Within r2SCANh, orthorhombic GeRh2 (Pnma, no. 62) is found to have a calculated energy gap of 0.0 eV.
Within r2SCAN, trigonal Rh3SbZn2 (P-3m1, no. 164) is found to have a shear modulus of elasticity of 49 GPa and a Young modulus of 134 GPa.
The (321) surface of Cr4Al (I4/m) was studied in r2SCAN, where its E_surf equals 2.7 J/m2.
Within r2SCAN, orthorhombic NbPt3 (Pmmn, no. 59) is found to have a volume per atom of 16 A^3/atom. When NbPt3 (P21/m) is measured, the volume is 15.35 Å³/atom (diffraction).
Within r2SCAN, the (210) orthorhombic CuSiTi surface (Pnma, no. 62) is found to have an E_surf of 1.8 J/m2.
monoclinic Ag4Ga3HgO32S8 (C2/m, no. 12) was studied in r2SCANh, where its heat of formation equals -1.3 eV atom⁻¹.
Hf3ZrN (Cm) was studied in r2SCAN+rVV10, where its net magnetization equals 0.0 μB/atom.
monoclinic N48RuW7Zr24 (Cm, no. 8) was studied in r2SCAN (remark: the magnetic order is undecided), where its net magnetization equals 0.0 μB/atom.
Within HSE06, triclinic In7O32PdV8 (P-1, no. 2) is found to have a volume per atom of 14 A^3/atom.
tetragonal HgLa2Sb4 (P-4m2, no. 115) was studied in r2SCAN+rVV10, where its ρ equals 7.67 g cm⁻³, its E_compound − E_competing phases equals 0 meV atom⁻¹, its cohesive energy Ec equals 3.81 eV atom⁻¹ and its total density of states (TDOS) at EF equals 0.41 per eV per atom.
Within r2SCAN, the (110) face of tetragonal Ta2B (ditantalum boride) (I4/m, no. 87) is found to have an E_surf of 3.5 J/m2.
Within r2SCAN, the (11-22) surface of Zn2Ti3O8 (P63mc) is found to have an E_surf of 1.2 J/m2.